Computed values

## RbK2Tb(PO4)2 (space group P-3m1)
DFT-HSE06 results
remark: 4f levels left out
calculated least direct gap: 6.80 eV

## Cs3Bi2Br6Cl3 (space group P-3m1)
DFT-HSE06 results
calculated least direct gap: 3.34 eV
calculated band gap with spin-orbit coupling: 2.41 eV
calculated least direct gap with spin-orbit coupling: 2.57 eV

## ordered Mg0.25Zn0.75O (space group Pmn21)
GW (G0W0 from r²SCAN) results
calculated least direct gap: 3.83 eV
quasiparticle weight at valence top: 0.76
quasiparticle weight at conduction bottom: 0.83
calculated band gap with spin-orbit coupling: 3.82 eV
calculated least direct gap with spin-orbit coupling: 3.82 eV
lab value: Mg0.25Zn0.75O (alloy, P63mc): band gap = 3.83 eV (film, optical absorption)

## copper iron zirconium sulfide Cu2FeZr3S8 (space group R-3m)
DFT-HSE06 results
calculated least direct gap: 0.82 eV

## Sr3CoRuO6 (space group C2/c)
DFT-HSE06 results
calculated least direct gap: 2.21 eV

## Cs5AuO2(CO3) (space group Pmm2)
DFT-HSE06 results
calculated least direct gap: 2.31 eV
calculated band gap with spin-orbit coupling: 2.19 eV
calculated least direct gap with spin-orbit coupling: 2.28 eV

## NaBaFeAmO6 (space group F-43m)
DFT-HSE06 results
calculated least direct gap: 1.79 eV

## Sm(IO3)3 (space group P21/c)
DFT-HSE06 results
remark: 4f levels left out
calculated least direct gap: 5.04 eV
calculated band gap with spin-orbit coupling: 4.95 eV
calculated least direct gap with spin-orbit coupling: 4.99 eV

## C11H13NO (space group P21)
r²SCAN+rVV10 results
calculated least direct gap: 3.85 eV

## C10H6OS2 (space group P212121)
DFT-HSE06 results
calculated least direct gap: 3.23 eV
calculated band gap with spin-orbit coupling: 3.23 eV

## CoSO4 (space group Pmn21)
DFT-HSE06 results
calculated least direct gap: 4.71 eV

## C14H14AgClN4O6 (space group C2/c)
DFT-HSE06 results
calculated least direct gap: 3.61 eV
calculated band gap with spin-orbit coupling: 3.59 eV

## rubidium lithium plutonium fluoride Rb2LiPuF6 (space group Fm-3m)
DFT-HSE06 results
calculated least direct gap: 4.09 eV

## copper titanium fluoride Cu2TiF8 (space group C2/m)
DFT-HSE06 results
calculated least direct gap: 4.98 eV

## barium yttrium copper telluride BaYCuTe3 (space group P21/m)
DFT-HSE06 results
calculated least direct gap: 1.02 eV
calculated band gap with spin-orbit coupling: 0.86 eV
calculated least direct gap with spin-orbit coupling: 0.86 eV

## strontium rhodium plutonium oxide Sr2RhPuO6 (space group P21/c)
DFT-HSE06 results
calculated least direct gap: 1.89 eV